Computed values

Compound	Space group	Case	Functional	Remark	Result	experiment
WMoSTe₃	C2/m, no. 12	-	rVV10	-	lattice constant a 28.10 Å; lattice constant b 3.513 Å; lattice constant c 6.047 Å; density 7.802 g/cm³; mean distance to the nearest neighbour 2.602 Å; β of the conventional cell 97.87 °	-
ordered AlSb₀.₅As₀.₅	P3m1, no. 156	-	PET-MAD-S 1.6 (machine-learned potential)	-	volume 26.2 Å³/atom	-
Al2AsBi	R3m	-	MACE-MPA-0 (machine-learned potential)	-	formation energy -0.13 eV/atom	-
MgAg intermetallic	P4/mmm, no. 123	(001) biaxial strain, ε_∥ = +1.5%	optB88-vdW	-	density of states within about 0.4 eV of the Fermi level 0.302 states/eV per atom	-
SnSiGe2	R3m	neutral Sn vacancy, 28-atom cell, from the pure elements	PBE	-	formation energy 1.82 eV	-
yttrium scandium indium nitride (YSc₂InN₄)	C2/m, no. 12	-	optB88-vdW	-	calculated widest gap near the Fermi level 0.957 eV; calculated gap between filled and empty levels 0.957 eV	-
lithium magnesium gallium oxide (LiMg₆GaO₈)	P4/mmm, no. 123	neutral Ga_Mg defect (site 3 of 3), supercell size: 32 atoms, reference: pure elements	r2SCAN	doubtful: it includes the strain energy of another functional's geometry	formation energy 4.49 eV	-
ordered Si₁.₅Ge₁.₅N₄	Pm, no. 6	Bi_Si defect (site 3 of 3), on 1 of 6 sublattice sites	PBEsol	doubtful	net spin moment of the cell 0.500 μB; largest spin moment on one atom 0.076 μB	-
1T-HfS₂	P3̄m1, no. 164	Te_S defect, on 1 of 18 sublattice sites	r2SCAN+D3(BJ)	-	substitution energy 1.57 eV	-
ordered Sn₀.₅Si₀.₅O₂(1 1 0) surface	C222₁, no. 20	5.1 Å thick layer	PBE+D3	doubtful: it includes the strain energy of another functional's geometry	surface energy 0.53 J/m2	-
InGa5P2As4	P3m1	neutral Ga vacancy (site 3 of 5), 36-atom cell, from the pure elements	PBEsol	doubtful	formation energy 1.57 eV	-
Si	-	-	SevenNet-l3i5 (machine-learned potential)	-	volume 20.4 Å³/atom	volume 20.02 Å³/atom (diffraction)